First-principles data

NaPt2InO6 (R3)
functional: r²SCAN+rVV10
average volume per atom: 11.8 A^3/atom

AgCs3O (#194)
functional: DFT (PBE)
average volume per atom: 43.9 A^3/atom

LaEuAl2O6 (R32)
functional: DFT (PBE)
average volume per atom: 10.9 A^3/atom

Ag2BaSnSe4 (I222)
functional: DFT (PBE)
average volume per atom: 29.4 A^3/atom
lab value: volume = 27.81 Å³/atom (298 K, diffraction)

NiRuSe4 (#14)
functional: r2SCAN meta-GGA
average volume per atom: 18.0 A^3/atom

Cl2Gd2HN (#115)
functional: DFT (PBE)
average volume per atom: 20.0 A^3/atom

1T-CCl2Sc2
functional: r²SCAN+rVV10
average volume per atom: 18.0 A^3/atom

LiV3(BO3)2(CO3)2 (P-1)
functional: r2SCAN meta-GGA
average volume per atom: 9.0 A^3/atom

Se2TlY (#164)
functional: HSE06 hybrid DFT
average volume per atom: 29.6 A^3/atom

Dy2PbPd2 (#127)
functional: r2SCAN meta-GGA
average volume per atom: 22.2 A^3/atom
lab value: volume = 21.96 Å³/atom (diffraction)

LaMnCuGe2 (Cccm)
functional: r2SCAN meta-GGA
average volume per atom: 18.9 A^3/atom

BiPoRh (#198)
functional: r²SCAN+rVV10
average volume per atom: 24.6 A^3/atom

CdFeMgO4 (#15)
functional: r²SCAN+U
average volume per atom: 11.7 A^3/atom

FeGaGe (#129)
functional: r²SCAN+rVV10
average volume per atom: 14.8 A^3/atom

LiOH·3H2O (#8)
functional: r²SCAN+rVV10
average volume per atom: 8.0 A^3/atom

LiOH·H2O (#12)
functional: optB86b-vdW
average volume per atom: 9.2 A^3/atom

S6SnTe2 (#147), spin-paired calculation
functional: DFT (PBE)
average volume per atom: 30.1 A^3/atom

zircon-type O4VY
functional: r²SCAN+U
average volume per atom: 13.3 A^3/atom
lab value: volume = 13.28 Å³/atom (diffraction)

CoNiTi2 (#123)
functional: r2SCAN meta-GGA
average volume per atom: 13.4 A^3/atom

AsFeTl (#2)
functional: r2SCAN meta-GGA
average volume per atom: 22.7 A^3/atom

Li13Si3 (P2/m)
functional: DFT (PBE)
average volume per atom: 15.3 A^3/atom

CsTaO2Br2 (P-62m)
functional: r²SCAN+rVV10
average volume per atom: 24.8 A^3/atom

cubic HfO3Sr
functional: DFT (PBE)
average volume per atom: 14.3 A^3/atom

AlCsO4Ti (#216)
functional: DFT (PBEsol)
average volume per atom: 19.8 A^3/atom

IrLiSbSc (#216)
functional: DFT (PBE)
average volume per atom: 16.8 A^3/atom

K3AuO2 (Pnnm)
functional: HSE06 hybrid DFT
average volume per atom: 22.7 A^3/atom

Ca3CdPb2 (#164)
functional: DFT (PBE)
average volume per atom: 29.6 A^3/atom

Dy2NiO4 (#55)
functional: r²SCAN+U
average volume per atom: 12.1 A^3/atom

AuBrTe2 (#63)
functional: r²SCAN+rVV10
average volume per atom: 28.8 A^3/atom

Na2O6RhTe (#146)
functional: r2SCAN meta-GGA
average volume per atom: 12.5 A^3/atom

Cl4CrNa2 (#15)
functional: r²SCAN+U
average volume per atom: 25.4 A^3/atom
lab value: Cl4CrNa2 (P21/c): volume = 22.69 Å³/atom (diffraction)

Cu4InMn2Sn (#123)
functional: r2SCAN meta-GGA
average volume per atom: 14.8 A^3/atom